Task: estimate the r2SCAN meta-GGA result for TiGeO4 in Cmmm.
Answer: volume 9.9 Å³/atom

Task: estimate the DFT (PBEsol) result for Ni4Zn2AlGe in P4/mmm.
Answer: volume 11.7 Å³/atom

Q: What does r2SCAN meta-GGA give for (NH4)3KSn4F12 in R3?
A: The volume is 13.2 Å³/atom.

Q: What does r²SCAN+U give for 6H-strontium manganese trioxide?
A: The volume is 11.4 Å³/atom.

Q: What does r²SCAN+rVV10 give for PdRuSbTe3 in P21?
A: The volume is 23.8 Å³/atom.

Task: estimate the HSE06 hybrid DFT result for Sm6WO12 in R-3.
Answer: volume 14.5 Å³/atom

Q: What does r2SCAN meta-GGA give for Na2Hf5N6 in R-3m?
A: The volume is 13.4 Å³/atom.

Q: What does r2SCAN meta-GGA give for Y2Rh2Si in C2/c?
A: The volume is 19.5 Å³/atom.

Q: What does r²SCAN+rVV10 give for D019 Ni3In?
A: The volume is 12.5 Å³/atom.

Q: What does r2SCAN meta-GGA give for Ba4Be4Ge19 in R3c?
A: The volume is 21.8 Å³/atom.

Task: estimate the r2SCAN meta-GGA result for Ca8As2S5 in P21/c.
Answer: volume 25.0 Å³/atom

Q: What does r2SCAN meta-GGA give for dibarium titanate in Fmm2?
A: The volume is 15.4 Å³/atom.
Experimentally, Ba2TiO4 (P21/c) has a volume of 17.61 Å³/atom (diffraction).

Task: estimate the HSE06 hybrid DFT result for MgNiO2 in P4/mmm.
Answer: volume 9.1 Å³/atom

Q: What does r2SCAN meta-GGA give for Lu4Ni3Si2PI in P-6m2?
A: The volume is 19.0 Å³/atom.

Task: estimate the r²SCAN+rVV10 result for Sr4As2Te in I-42d.
Answer: volume 31.4 Å³/atom

Q: What does r2SCAN meta-GGA give for ScTi8N11 in C2/m?
A: The volume is 10.5 Å³/atom.